DFT results

According to r²SCAN, rock salt RbBr (remark: doubtful: it includes the strain energy of another functional's geometry) has a ΔHf of -2.09 eV atom⁻¹. Experimentally, RbBr (Fm-3m) has a formation enthalpy of -389 kJ/mol (298 K).
At the PET-OMat-S+D3(BJ) (machine-learned potential) level, a 2D sheet of ordered HfSe1.5S0.5 [Cm, #8] (3 layers) shows a cleavage energy of 0.43 J m⁻².
At the PBE level, a neutral Ni interstitial in Co3NiSi8 [I4/mmm, #139] (24-atom cell) shows a DOS within ~0.4 eV of EF of 0.237 states/eV per atom.
At the PET-MAD-S 1.6 (machine-learned potential) level, an ordered AlP0.5Sb0.5(11-20) slab [R3m, #160] (4.1 Å film) shows an E_surf of 0.54 J m⁻².
At the r²SCAN level, zinc-blende FeN [F-43m] shows a ΔHf of -0.02 eV atom⁻¹.
According to optB88-vdW, TaSe2 [P63/mmc, #194] has a ΔHf of -0.85 eV atom⁻¹.
According to PBE, ordered In0.2Ga0.8As0.6Sb0.4 [Imm2, #44] has a theoretical E_gap of 0.00 eV.
At the PBE level, a neutral missing O atom (site 3 of 4) in CdInAlO4 [R3m, #160] (28-atom cell, from the pure elements) shows a defect formation enthalpy ΔHf of 5.21 eV.
According to r²SCAN, a Mg5In(10-10) slab [P-62m, #189] (9.6 Å film) (remark: doubtful: it includes the strain energy of another functional's geometry) has an E_surf of 0.79 J m⁻².
At the HSE06@PBE level, the (110) facet of stishovite (SiO2) (8.9 Å film) shows an ionisation energy of 9.09 eV. Measurements on SiO2 (amorphous) find an ionisation energy of 9.4 eV.
At the HSE06 level, ordered Ge0.25Si0.75 [P3m1, #156] shows a theoretical largest gap near EF of 0.917 eV and a theoretical ε(lowest unoccupied) − ε(highest occupied) of 0.917 eV.
According to revPBE+D3, an ordered Mg0.5Cd0.5S(11-20) slab [P3m1, #156] (8.2 Å film) has an ionisation energy of 6.37 eV.
At the PBEsol level, Bi substituting for In in In [Im-3m] (1 in 32) (remark: doubtful) shows a DOS within ~0.4 eV of EF of 0.554 states/eV per atom.
At the PBE level, an ordered In0.4Al0.6Sb(11-20) slab [R3m, #160] (4.5 Å film) shows an E_surf of 0.36 J m⁻².
At the PBE0@PBE level, an ordered In0.5Al0.5P0.5As0.5(010) slab [Pm, #6] (6.1 Å film) shows a theoretical E_gap of 1.64 eV.
At the revPBE level, HfO2 [P42/nmc, #137] shows a volume of 11.6 A^3/atom. Experiment gives HfO2 (P21/c) a volume of 11.53 Å³/atom (diffraction).
According to PBEsol, the (11-20) surface of MoRu [P-6m2] (8.2 Å film) has an E_surf of 2.97 J m⁻².
According to MACE-MPA-0 (machine-learned potential), a FeNiB(010) slab [Ima2, #46] (5.0 Å film) has an E_surf of 2.93 J m⁻².
According to PBEsol, MnCoAlSi [F-43m] (remark: doubtful) has a DOS within ~0.4 eV of EF of 0.706 states/eV per atom.
According to PBE, a Sc2AlN3(001) slab [C2/m, #12] (5.9 Å film) has a CBM depth below vacuum of 1.66 eV.
According to PBEsol, a (100) film of AlCu (about 9 Å thick, with Ni for the outermost Al) has a DOS within ~0.2 eV of EF of 0.504 states/eV per atom.
According to PBEsol, Ga substituting for Si in C11b WSi2 (1 in 18) has a length of lattice vector a of 3.205 Å, a cell length c of 7.861 Å, an avg. dopant–NN distance (10 neighbors) of 2.639 Å and a relative change in volume per atom of 0.620 %.
At the PBE level, an antifluorite Mg2Pb(110) slab (14.7 Å film) shows an average nearest-neighbor distance of 2.967 Å, a slab thickness between the outermost nuclei of 12.73 Å and a shortest interatomic distance d_min of 2.919 Å.
At the PET-OMAD-S (machine-learned potential) level, N substituting for C in Zr4Al2CS [P-3m1, #164] (1 in 4) shows an energy of substitution of -2.17 eV.